CdSnP2 (I-42d) (on the lattice of CdGeP2) was studied in GGA-PBEsol, where its calculated bandgap energy equals 0.86 eV. Experiment gives unstrained CdSnP2 (chalcopyrite, I-42d) a band gap of 1.17 eV (direct, lowest interband transition A).
Within TPSS, NaLiO2 (P-6m2) is found to have a calculated bandgap energy of 1.62 eV.
Within B1WC, half-Heusler SnRhTa is found to have a calculated bandgap energy of 1.85 eV.
Within HSE, Al5GaPAs5 (P3m1) ((0001) biaxial strain, ε = +1.2%) is found to have a calculated bandgap energy of 1.98 eV.
TeO2 (Aea2) was studied in LDA (VWN), where its calculated bandgap energy equals 0.00 eV. Experiment gives TeO2 (α, P41212) an optical gap of 3.75 eV.
Within HSE, wolframite-type WNiO4 ((001) biaxial strain, ε = +1%) (remark: not the ground state) is found to have a calculated bandgap energy of 3.69 eV. Experimentally, unstrained WNiO4 (monoclinic wolframite, P2/c) has a band gap of 3.0 eV (powder, 300 K, optical absorption).
chalcopyrite GaCuSe2 (uniaxial strain ε = -0.8% along [100]) was studied in HSE, where its calculated bandgap energy equals 1.37 eV. As measured, unstrained GaCuSe2 (chalcopyrite, I-42d) has a band gap of 1.7 eV (298 K).
MoSTe (R3m) was studied in DFT-LDA, where its calculated bandgap energy equals 0.44 eV.